Computed values

antiperovskite La3InO [Pm-3m] / r2SCAN / calculated band gap 0.00 eV; vs experiment: band gap = 0 eV (perovskite, a metal, no gap)
Ce2FeO5 [Pnma] / r2SCAN+U / volume per atom 14.5 Å³ per atom
LiMnAsO4 [Pnma] / r2SCAN+U / ρ_calc 4.10 g/cc / E_compound − E_competing phases -5 meV per atom
ScWN2 [P-1], V(W)⁰ defect / r2SCAN+rVV10 / change in net magnetic moment per vacancy 0.00 μB
BaY6Si3B6O24F2 [P3m1] / HSE06 / volume per atom 10.9 Å³ per atom; vs experiment: BaY6Si3B6O24F2 (P3): volume = 10.99 Å³/atom (diffraction)
scheelite-type SmVO4 / G0W0@r2SCAN (remark: 4f levels left out) / offset of the lowest direct bandgap above the fundamental bandgap in one-shot GW before excitonic corrections 0.02 eV
double perovskite Sr2DyTaO6 / HSE06 (on a learned potential's structures, which DFT didn't relax again where its forces were small, with any size correction from that potential's own relaxations, and in HSE06's lattice) (remark: here with no correction for the supercell's size) / E_m(V_O) along the lowest-barrier path (HSE06) 1.07 eV
In7GeV8O28 [P1] / r2SCAN+U / bulk modulus B 117 GPa
Zr6Mn7 [C2/m] / r2SCAN / particle elongation (Gibbs–Wulff construction) 1.01 / flatness of the crystal's equilibrium form 1.02 / area-averaged γ of the equilibrium crystal shape (ECS) 1.802 J/m^2 / nanoparticle formation energy (size 5 nm) 0.149 eV atom⁻¹ / sphericity (Wulff construction) 0.97
Cu7PS6 [P213] / r2SCAN / calculated band gap 1.09 eV
Sc2RhIn [Fm-3m] / r2SCAN / ρ_calc 6.60 g/cc / E_compound − E_competing phases 134 meV per atom / E_coh 4.66 eV atom⁻¹ / Fermi-level density of states 0.55 per eV per atom
InO [Pbca] / HSE06 / calculated band gap 1.67 eV
rhombohedral Bi2Te3 [R-3m] / HSE06 / calculated band gap 0.86 eV; vs experiment: band gap = 0.15 eV (rhombohedral tetradymite, spectroscopy)
BaSr23Ni24O72 [Cm] / r2SCAN+U / volume per atom 12.1 Å³ per atom
SrSmAlO4(100) [I4mm] / r2SCAN / specific surface energy 1.43 J/m^2
ordered Mg0.5Cd0.5O [R-3m] / r2SCAN / particle elongation (Gibbs–Wulff construction) 1.02 / flatness of the crystal's equilibrium form 1 / area fraction of the dominant facet family in the Wulff shape 100 % / area-averaged γ of the equilibrium crystal shape (ECS) 0.84 J/m^2 / nanoparticle formation energy (size 5 nm) -1.981 eV atom⁻¹ / sphericity (Wulff construction) 0.806